{"formula": "In3Ga3Al2P8", "sg": "Pm", "case": "Ge substituting for Ga (site 1 of 3), 1 in 6", "xc": "r2SCAN", "calculated largest gap near E_F [eV]": 0.610, "calculated energy gap between occupied and unoccupied states [eV]": 0.000}
{"formula": "WZnSrBaO₆", "sg": "F-43m", "measured": "WZnSrBaO6 (Fm-3m): band gap 3.5 eV (powder, 295 K, diffuse reflectance)", "xc": "LDA", "calculated largest gap near E_F [eV]": 2.847, "calculated energy gap between occupied and unoccupied states [eV]": 2.847}
{"formula": "BeLiN", "sg": "P2₁/c", "case": "substitutional Ge on the N site (GeN), on 1 of 16 sublattice sites", "xc": "HISS", "calculated largest gap near E_F [eV]": 1.681, "calculated energy gap between occupied and unoccupied states [eV]": 1.681, "total spin moment m_s of the cell [μ_B]": 1, "maximum atom-resolved spin moment [μ_B]": 0.192}
{"formula": "PbLi₂F₆", "sg": "R3", "case": "substitutional Ni on the Li site (NiLi) (site 1 of 2), on 1 of 8 sublattice sites", "xc": "PBEsol+U", "remark": "doubtful: the moment doesn't fit the electron count, so bands are partly filled on this k-mesh", "calculated largest gap near E_F [eV]": 2.554, "calculated energy gap between occupied and unoccupied states [eV]": 0.000}
{"formula": "ZnCd₂MgO₄", "sg": "Cm", "case": "substitutional Al on the Mg site (AlMg) (site 1 of 2), on 1 of 4 sublattice sites", "xc": "HSE06", "calculated largest gap near E_F [eV]": 1.639, "calculated energy gap between occupied and unoccupied states [eV]": 0.000}
{"formula": "Cu2ZnSiSe4", "sg": "Pmn21", "case": "Cd substituting for Zn, 12.5% Cd", "measured": "undoped Cu2ZnSiSe4 (orthorhombic, wurtzite-derived, Pmn21): band gap 2.2 eV", "xc": "HSE06", "calculated largest gap near E_F [eV]": 1.668, "calculated energy gap between occupied and unoccupied states [eV]": 1.668}
{"formula": "V₂CaO₅", "sg": "P2₁/m", "xc": "HSE06", "remark": "doubtful", "calculated largest gap near E_F [eV]": 3.136}
{"formula": "Bi2STeI2", "case": "sheet", "xc": "HSE06", "calculated largest gap near E_F [eV]": 2.025, "calculated energy gap between occupied and unoccupied states [eV]": 2.025}
{"formula": "monoclinic Cu₂SiS₃", "case": "substitutional Sb on the Si site (SbSi), 16.7% Sb doping", "measured": "undoped Cu2SiS3 (Cc): band gap 2.56 eV (powder)", "xc": "PBEsol", "calculated largest gap near E_F [eV]": 1.088, "calculated energy gap between occupied and unoccupied states [eV]": 0.000}
{"formula": "InGa5P6", "sg": "R3", "case": "Si substituting for In, 1 in 4", "xc": "r2SCAN+D3(BJ)-ATM", "remark": "doubtful: the k-mesh, or the interpolation on it, may be too coarse", "calculated largest gap near E_F [eV]": 1.480}
{"formula": "Sn₂Si₃C₂Ge₃", "sg": "C2", "case": "neutral Ge-on-C antisite defect (GeC), supercell of 30 atoms", "xc": "HISS+SOC", "calculated largest gap near E_F [eV]": 0.747, "calculated energy gap between occupied and unoccupied states [eV]": 0.747}
{"formula": "BaB2HfO6", "sg": "R-3", "case": "Ti substituting for Hf, 1 in 4", "xc": "vdW-DF2", "calculated largest gap near E_F [eV]": 2.951, "calculated energy gap between occupied and unoccupied states [eV]": 2.951}
{"formula": "NbSrNO₂", "sg": "P4mm", "measured": "NbSrNO2 (alloy, I4/mcm): band gap 1.9 eV (optical absorption edge)", "xc": "RS-DDH", "calculated largest gap near E_F [eV]": 3.371, "calculated energy gap between occupied and unoccupied states [eV]": 3.371}
{"formula": "AlGaSc₂N₄", "sg": "Cm", "xc": "HSE06", "calculated largest gap near E_F [eV]": 3.384, "calculated energy gap between occupied and unoccupied states [eV]": 3.384}
{"formula": "Zn₅HgTe₆", "sg": "P-4m2", "case": "neutral vacant Te site (VTe) (site 2 of 3), supercell of 24 atoms", "xc": "DD-r2SCANH", "calculated largest gap near E_F [eV]": 1.751, "calculated energy gap between occupied and unoccupied states [eV]": 1.751}
{"formula": "Ga₃InSe₃S", "case": "neutral vacant Se site (VSe) (next to 1 Ga and 2 In) in a sheet, supercell of 32 atoms", "xc": "HSE06", "calculated largest gap near E_F [eV]": 1.863, "calculated energy gap between occupied and unoccupied states [eV]": 1.863}
{"formula": "MgZn7O8", "sg": "I-4m2", "case": "Ga substituting for Zn (site 2 of 2), 1 in 14", "xc": "r2SCAN", "calculated largest gap near E_F [eV]": 1.341, "calculated energy gap between occupied and unoccupied states [eV]": 0.000}
{"formula": "InSiTe₃", "sg": "P-31m", "xc": "r2SCAN+rVV10", "calculated largest gap near E_F [eV]": 0.647, "calculated energy gap between occupied and unoccupied states [eV]": 0.647}
{"formula": "HgRb₂O₂", "sg": "I4/mmm", "xc": "HSE06", "remark": "doubtful: the k-points may have missed a band edge, or a crossing of bands", "calculated largest gap near E_F [eV]": 3.641, "calculated energy gap between occupied and unoccupied states [eV]": 3.641}
{"formula": "Ca₅As₄P₄", "sg": "C2/m", "case": "neutral Li in an interstitial position (Liᵢ), supercell of 26 atoms", "xc": "PBEsol", "calculated largest gap near E_F [eV]": 0.808, "calculated energy gap between occupied and unoccupied states [eV]": 0.000}
{"formula": "SO₃", "sg": "P2₁/c", "case": "substitutional Sb on the S site (SbS), on 1 of 8 sublattice sites", "xc": "GW (G₀W₀@r2SCAN)", "calculated largest gap near E_F [eV]": 2.853, "calculated energy gap between occupied and unoccupied states [eV]": 2.448}
{"formula": "Zn₃CdS₄", "sg": "P-4m2", "case": "substitutional Sb on the Zn site (SbZn) (site 1 of 2), on 1 of 12 sublattice sites", "measured": "Cd0.25Zn0.75S (alloy, P63mc): band gap 3.2 eV (film, optical absorption)", "xc": "DD-RSH-CAM", "remark": "doubtful", "calculated largest gap near E_F [eV]": 1.229}
{"formula": "Zn₃Cd₃Se₅Te", "sg": "P3m1", "case": "substitutional Cl on the Se site (ClSe) (site 2 of 5), on 1 of 15 sublattice sites", "xc": "optB86b-vdW", "calculated largest gap near E_F [eV]": 0.286, "calculated energy gap between occupied and unoccupied states [eV]": 0.000}
{"formula": "BiInSb6Te12", "sg": "P1", "case": "neutral Te vacancy (site 1 of 12), 40-atom cell", "xc": "r2SCANh", "calculated largest gap near E_F [eV]": 0.533, "calculated energy gap between occupied and unoccupied states [eV]": 0.533}
{"formula": "NiMg₂Br₆", "sg": "C2/m", "xc": "PBE0", "remark": "doubtful", "calculated largest gap near E_F [eV]": 4.357}
{"formula": "Ga₈Se₃S₅", "sg": "P1", "case": "neutral vacant Ga site (VGa) (site 1 of 8), supercell of 32 atoms", "xc": "PBE0", "remark": "doubtful: the k-mesh, or the interpolation on it, may be too coarse", "calculated largest gap near E_F [eV]": 1.389, "calculated energy gap between occupied and unoccupied states [eV]": 0.346}
{"formula": "InZnF₅", "sg": "C2/c", "xc": "HSE06", "calculated largest gap near E_F [eV]": 5.556, "calculated energy gap between occupied and unoccupied states [eV]": 5.556}
{"formula": "TiAuAl", "sg": "F-43m", "xc": "DD-r2SCANH", "calculated largest gap near E_F [eV]": 1.034, "calculated energy gap between occupied and unoccupied states [eV]": 1.034}
{"formula": "BiTaO4", "sg": "P-1", "case": "Hf substituting for Ta (site 2 of 2), 1 in 4", "measured": "undoped BiTaO4 (P-1): band gap 2.77 eV (powder, UV-visible diffuse reflectance)", "xc": "AM05", "remark": "doubtful: the moment doesn't fit the electron count, so bands are partly filled on this k-mesh", "calculated largest gap near E_F [eV]": 2.525, "calculated energy gap between occupied and unoccupied states [eV]": 0.000}
{"formula": "SrO₆Br₂", "sg": "Cc", "case": "substitutional S on the O site (SO) (site 6 of 6), on 1 of 24 sublattice sites", "xc": "PBEsol", "calculated largest gap near E_F [eV]": 3.034, "calculated energy gap between occupied and unoccupied states [eV]": 3.034}
{"formula": "ZnHg₃Te₄", "sg": "Amm2", "case": "neutral native Hg interstitial (Hgᵢ), supercell of 32 atoms", "xc": "HSE12s", "calculated largest gap near E_F [eV]": 0.353, "calculated energy gap between occupied and unoccupied states [eV]": 0.353}
{"formula": "TiC2O6", "sg": "P21/c", "case": "Bi substituting for Ti, 1 in 4", "xc": "GW (G₀W₀@r2SCAN)", "calculated largest gap near E_F [eV]": 1.885, "calculated energy gap between occupied and unoccupied states [eV]": 1.446}